Computed values

GGA-PBE gives tantalum tungsten molybdenum phosphide (TaWMo₂P₄) (Cm, No. 8) (ε_biax = +2% in the (100) plane) a unit-cell parameter a of 8.511 Å, a unit-cell parameter b of 3.321 Å, a c lattice constant of 8.769 Å, a density of 9.200 g/cm³, a mean nearest-neighbour (NN) spacing of 2.466 Å and a shortest Mo–neighbor distance in the first coordination shell of 2.459 Å. GGA-PBE predicts that yttrium scandium gallium nitride (YSc₂Ga₃N₆) (Cm, No. 8) (remark: doubtful: it includes the strain energy of another functional's geometry) has a formation enthalpy of -1.01 eV atom⁻¹. optB88-vdW predicts that HfVAsP (Imm2) has a density of states N(E) averaged over approximately E_F ± 0.2 eV of 0.659 states/eV per atom, an avg. Fermi velocity v_F of 1.974 10⁵ m/s, a spin polarization ratio near the Fermi energy of -20.24 % and a maximum spin magnetic moment on a single atom of 0.567 Bohr magnetons. GGA-PBE gives Sc₂O₂Te (I4/mmm, No. 139) (uniaxially strained by +2% along [001]) (remark: doubtful: the gap is so narrow that the bands may be crossed or inverted) a theoretical minimum direct energy gap of 1.579 eV. GGA-PBEsol predicts that a two-dimensional crystal of ScSbSTe₂ has an E_vac − E_CBM of 4.80 eV. GGA-PBEsol gives Si2C (P3m1) a density of states N(E) averaged over approximately E_F ± 0.4 eV of 0.153 states/eV per atom. GGA-PBE gives niobium vanadium copper phosphide (NbV₄Cu₄P₄) (I4/m, No. 87) an atomic volume of 12.8 Å3/atom. MACE-MPA-0 (machine-learned potential) gives lithium chromium selenide (Li₂CrSe₂) (P4̄m2, No. 115) a single-crystal elastic constant C44 of 12.43 GPa, a Hill-averaged Poisson ratio of 0.281, a polycrystalline longitudinal elastic wave velocity v_l of 3.704 km s⁻¹, a speed of sound (shear waves, polycrystal) of 2.043 km s⁻¹ and an elastic-constant Debye temperature T_D of 242.0 K. EAM (force field) gives Fe₄Co₅Pt intermetallic (Cmmm, No. 65) (uniaxially strained by +1% along [001]) an E_strained − E_unstrained of 0.631 meV atom⁻¹ and an applied uniaxial stress (σ > 0 for tension) of 1.769 GPa. GGA-PBEsol predicts that ordered Ta₀.₂₅Nb₀.₇₅C (C2/m, No. 12) has an atomic volume of 11.0 Å3/atom. DFT-LDA predicts that TiO2 (P42/nmc) has an average high-frequency dielectric constant of 8.098, an orientationally averaged refractive index in the long-wavelength limit of 2.846 and a birefringence Δn (n_e − n_o) of -0.447. Experimentally, TiO2 (P42/mnm) has an electronic permittivity of 6.34 (average over crystal directions). Experimentally, TiO2 (anatase, I41/amd) has a refractive index of 2.5 (rounded value). Experimentally, TiO2 (rutile, P42/mnm) has a size of the birefringence of 0.287 (mean value). GGA-PBE predicts that strontium nickel arsenide (Sr₃Ni₂As₄) (C2/c, No. 15) has a formation enthalpy of -0.59 eV atom⁻¹. PET-OMAD-S (machine-learned potential) gives Sr₂H₂ClBr (P4mm, No. 99) (under 12 GPa) (remark: without LO-TO splitting) a highest Γ-point phonon frequency of 1120 cm⁻¹. r2SCAN+rVV10 gives strontium tin bromide (SrSnBr₄) (P4/nmm, No. 129) (under 3 GPa) a ΔV/V of -9.946 %. rev-vdW-DF2 predicts that δ-GaSe (P63mc) (+1% uniaxial strain along [11-20], other dimensions held) has a harmonic mean of the directional hole effective masses of 0.177 m_e, an E_strained − E_unstrained of 0.567 meV atom⁻¹ and an applied uniaxial stress (σ > 0 for tension) of 0.874 GPa. When GaSe (P63mc) is measured, the hole mass is 1.17 m_e (film, 3 layers, in the basal plane, room-temperature ARPES). HSE06 hybrid DFT predicts that indium aluminum magnesium oxide (InAlMgO₄) (R3m, No. 160) has a theoretical energy gap of 4.05 eV. HSE06@PBE predicts that indium gallium aluminum arsenide (InGaAlAs₃) (Imm2, No. 44) has a theoretical minimum direct energy gap of 1.247 eV. GW (G0W0 from PBE) predicts that cubic perovskite potassium metaniobate (uniaxially strained by -1.2% along [111]) has a theoretical minimum direct energy gap of 3.037 eV. GGA-PBE predicts that Al4As3Sb (Cm) (+1% biaxial strain in the (010) plane) has an atomic volume of 25.5 Å3/atom. r2SCAN meta-GGA predicts that calcium zirconium titanium oxide (Ca₂ZrTiO₆) (Fm3̄m, No. 225) has a density of 4.137 g/cm³, a mean nearest-neighbour (NN) spacing of 2.122 Å, a unit-cell parameter a of 7.969 Å and an average distance from the Ca site to its 12 nearest neighbors of 2.818 Å. r2SCAN meta-GGA gives berthierite (FeSb₂S₄) (Pnma, No. 62) (under 2 GPa) a unit-cell parameter a of 11.13 Å, a unit-cell parameter b of 3.626 Å, a c lattice constant of 13.55 Å, a density of 5.195 g/cm³, a mean nearest-neighbour (NN) spacing of 2.353 Å and a shortest Fe–neighbor distance in the first coordination shell of 2.230 Å. As measured, FeSb2S4 (Pnma) has a = 11.401, b = 3.758, c = 14.148 Å (diffraction, on the paper's own axes). As measured, FeSb2S4 (berthierite, Pnma) at ambient pressure has a density of 4.6 g/cm³. HSEsol predicts that a two-dimensional crystal of tungsten hafnium telluride (WHfTe₄) (strained +1.5% along both in-plane axes) has a workfunction of 5.54 eV. WC predicts that TaNbW2 (Pmmm) has a density of states N(E) averaged over approximately E_F ± 0.2 eV of 0.722 states/eV per atom and an avg. Fermi velocity v_F of 6.390 10⁵ m/s. EAM (force field) gives PtNiCu2 (C2/m) (at 3 GPa) an atomic volume of 11.5 Å3/atom. r2SCAN meta-GGA gives a sheet of WMoSe4 (+1% biaxial strain in its plane) a lowest optical phonon frequency at Γ (imaginary shown as negative) of 101.5 cm⁻¹. GGA-PBE gives copper cobalt germanide (CuCo₂Ge₂) (Pmma, No. 51) (ε_biax = -0.8% in the (100) plane) an atomic volume of 12.8 Å3/atom. GGA-PBEsol gives Ge2C (P3m1) (at 4 GPa) an atomic volume of 14.4 Å3/atom. SevenNet-0 (machine-learned potential) predicts that Sm2NbVO8 (I-4) has a single-crystal elastic constant C44 of 36.28 GPa, a Hill-averaged Poisson ratio of 0.366, a polycrystalline longitudinal elastic wave velocity v_l of 5.361 km s⁻¹, a speed of sound (shear waves, polycrystal) of 2.463 km s⁻¹ and an elastic-constant Debye temperature T_D of 349.7 K. GGA-PBEsol gives Ti₃NbCo₁₂ intermetallic (Cmmm, No. 65) an atomic volume of 11.1 Å3/atom. TPSS predicts that Bi2FeAlO6 (C2/m) has a density of states N(E) averaged over approximately E_F ± 0.2 eV of 0.277 states/eV per atom and a spin polarization ratio near the Fermi energy of -60.42 %. GGA-PBEsol gives γ-copper monobromide (F4̄3m, No. 216) (uniaxially strained by +0.8% along [110]) a lowest optical phonon frequency at Γ (imaginary shown as negative) of 142.5 cm⁻¹. MACE-MPA-0 (machine-learned potential) gives IrLiCs₂C₆N₆ (Fm3̄m, No. 225) (ε_biax = +1.2% in the (001) plane) an E_strained − E_unstrained of 1.205 meV atom⁻¹ and a direction-averaged in-plane stress σ_ip (positive for tension) of 0.774 GPa.